r2SCAN+D3(BJ) predicts that the (110) surface of zinc-blende ZnSe (space group F-43m) (15.9 Å film) has an ionization potential (IP) of 5.95 eV. As measured, the (110) surface of ZnSe (F-43m) has an ionisation energy of 6.82 eV ((110) face).
DFT (LDA) gives a 2D form of ordered MoS1.5Se0.5 (space group No. 8) (thickness of 4 layers) (remark: doubtful) an ionization potential (IP) of 5.89 eV.
DFT-PBE predicts that a thin (0001)-oriented layer of BiRb3 (~12 Å thick) has an ionization potential (IP) of 2.18 eV.
HSE06@PBE predicts that the (10-10) facet of α-Li3N (film 12.5 angstroms in thickness) has an ionization potential (IP) of 3.62 eV.
HSE06@PBE predicts that a 2D form of Sb4SSeTe4 (space group No. 6) (thickness of 2 layers) (remark: doubtful) has an ionization potential (IP) of 5.56 eV.
DFT-PBE gives the (010) surface of LiPbOI (space group C2/m) (6.1 Å film) an ionization potential (IP) of 5.64 eV.
HSE06@PBE gives the (100) facet of ordered Ge0.25Si0.75 (space group No. 31) (slab thickness 11.6 Å, H-passivated) an ionization potential (IP) of 4.92 eV.
DFT-PBEsol predicts that the (010) facet of SnMg2O4 (space group No. 55) (film 14.7 angstroms in thickness) has an ionization potential (IP) of 6.73 eV.